DFT results

Calculations on RbCdIrI4Cl2 (space group C2) with r²SCAN yield a theoretical E$_{gap}$ of 1.95 eV.
Calculations on CrB-type VB (space group Cmcm) (-2.4% uniaxial strain along [010]) with HSE06 yield a near-Fermi-level density of states (DOS, window half-width ≈ 0.2 eV) of 0.200 states/eV per atom, a mean carrier speed at the Fermi energy of 4.677 10⁵ m/s, a strain-induced change in total energy of 11.67 meV/atom and a σ (uniaxial, tension positive) of -18.17 GPa.
Calculations on L12 TiRh$_{3}$ (-1.5% uniaxial strain parallel to [001]) with r²SCAN yield a near-Fermi-level density of states (DOS, window half-width ≈ 0.2 eV) of 0.853 states/eV per atom, a mean carrier speed at the Fermi energy of 4.308 10⁵ m/s, a strain-induced change in total energy of 2.518 meV/atom and a σ (uniaxial, tension positive) of -3.888 GPa.
With optB88-vdW, we obtain for WGe$_{2}$ (tungsten digermanide) (space group I4/mmm) (-0.75% uniaxial strain parallel to [100]) a mean atomic volume of 15.5 Å³ per atom.
Calculations on VNi$_{5}$ (space group Cmmm) with PBEsol+SOC yield a near-Fermi-level density of states (DOS, window half-width ≈ 0.2 eV) of 1.080 states/eV per atom.
With r2SCAN+rVV10, we obtain for MgFeF6 (space group R-3) (+2.4% biaxial strain in the (0001) plane) a mean atomic volume of 11.9 Å³ per atom.
With HSE06, we obtain for V2C (space group P-31m) a near-Fermi-level density of states (DOS, window half-width ≈ 0.2 eV) of 0.330 states/eV per atom.
With PET-OMat-S+D3(BJ) (machine-learned potential), we obtain for Cu$_{2}$SnCl$_{6}$ (space group R$\bar{3}$) an arithmetic mean of the Voigt and Reuss shear moduli of 12.53 GPa, a Hill-averaged Young's modulus of 31.27 GPa, a single-crystal elastic constant C11 of 49.48 GPa, a single-crystal elastic constant C12 of 15.99 GPa, a single-crystal elastic constant C13 of 7.14 GPa and a single-crystal elastic constant C33 of 32.90 GPa.
With HSE06, we obtain for Pt$_{2}$MgGa (space group P4/mmm) (remark: without LO-TO splitting) a highest optical phonon frequency at Γ of 290 cm^-1.
Calculations on Zr$_{6}$MnFe$_{2}$Rh$_{3}$ (space group Cmmm) with MACE-MPA-0 (machine-learned potential) yield an E$_{f}$ of -0.50 eV atom⁻¹.
With HSE06+D3(BJ), we obtain for TaF$_{4}$ (tantalum tetrafluoride) (space group I4/mmm) a mean atomic volume of 13.4 Å³ per atom.
With SCAN+rVV10, we obtain for BaMgLi$_{2}$V$_{2}$O$_{8}$ (space group P$\bar{3}$) an E$_{f}$ of -2.95 eV atom⁻¹.
With PBEsol, we obtain for Mg2Zn2STe3 (space group Pmm2) a theoretical E$_{gap}$ of 1.06 eV.
With MACE-MPA-0 (machine-learned potential), we obtain for Ag$_{2}$HgSiSeTe$_{3}$ (space group Cm) a mean atomic volume of 31.3 Å³ per atom.
Calculations on Ti$_{2}$HgCl$_{4}$ (space group C2/m) (pressurized to 2 GPa) with rVV10 yield a wavenumber of the lowest-lying optical phonon at the Brillouin zone centre (negative if imaginary) of 18.83 cm^-1.
With GAM, we obtain for Na2Ag3Br5 (space group C2/m) an E$_{f}$ of -0.96 eV atom⁻¹.
Calculations on CdP$_{2}$ (cadmium diphosphide) (space group I4$_{1}$22) (lattice fixed to that of CdAs$_{2}$) with HSE06 yield a theoretical lowest direct band-gap energy E$_{dir}$ of 1.665 eV. As measured, unstrained CdP2 (P43212) has a band gap of 2.06 eV (single crystal, 300 K).
Calculations on La$_{3}$CdAl$_{3}$Ge$_{2}$ (space group P$\bar{6}$2m) with PBEsol (remark: without LO-TO splitting) yield a highest optical phonon frequency at Γ of 237 cm^-1.
Calculations on KLaO$_{2}$ (space group R$\bar{3}$m) (pressurized to 2.5 GPa) with PBE0@PBE yield a theoretical E$_{gap}$ of 6.11 eV.
Calculations on HfSeTe (space group P3m1) with HSE03 yield a theoretical E$_{gap}$ of 0.16 eV.
With HSE06, we obtain for Ge$_{3}$P$_{4}$ (space group P$\bar{4}$3m) a theoretical lowest direct band-gap energy E$_{dir}$ of 0.818 eV.
Calculations on Zr$_{3}$TiTa$_{4}$Si$_{4}$ (space group I4mm) with PET-OMat-S (machine-learned potential) yield a highest Γ-point phonon frequency of the simulation cell of 356.2 cm^-1 and a formation energy referenced to the P4/nmm phases of ZrTaSi and TiTaSi of 10.25 meV/atom.
Calculations on Sc2GaAlN4 (space group C2/m) (at 8 GPa) with HSE06 yield a theoretical E$_{gap}$ of 2.24 eV.
With WC, we obtain for α-GeTe (space group R3m) (+3% uniaxial strain along [11-20], other dimensions held) a theoretical lowest direct band-gap energy E$_{dir}$ of 0.587 eV.
With HSE03, we obtain for Pd$_{2}$AgZn (space group P4/mmm) an elastic Debye temperature θ$_{D}$ of 276.2 K.
Calculations on Cu$_{4}$ZrS$_{4}$ (space group I$\bar{4}$2m) (+1.6% equibiaxial strain in (110), other strain components zero) with HSE06 yield a theoretical E$_{gap}$ of 2.86 eV.
Calculations on CoAlSi (space group P21/m) with PBEsol yield an E$_{f}$ of -0.50 eV atom⁻¹.
Calculations on VNb (space group Cmmm) with OFR2 yield a near-Fermi-level density of states (DOS, window half-width ≈ 0.2 eV) of 1.551 states/eV per atom, a mean carrier speed at the Fermi energy of 4.059 10⁵ m/s, an orientationally averaged unscreened plasma frequency of 7.473 eV and a ρ$_{0λ}$ averaged over transport directions of 4.321 10⁻¹⁶ Ω m².
Calculations on Sn2PtSeS5 (space group Cm) with rVV10 yield a theoretical E$_{gap}$ of 1.01 eV.
Calculations on Ca$_{2}$ZnO$_{3}$ (space group Immm) with r²SCAN yield a mean atomic volume of 12.8 Å³ per atom.
With AM05, we obtain for Ta$_{2}$Ag (space group I4/mmm) a wavenumber of the lowest-lying optical phonon at the Brillouin zone centre (negative if imaginary) of 89.91 cm^-1.
Calculations on Be2CdZnO4 (space group P3m1) with PBEsol yield an electron band mass of 0.28 mₑ.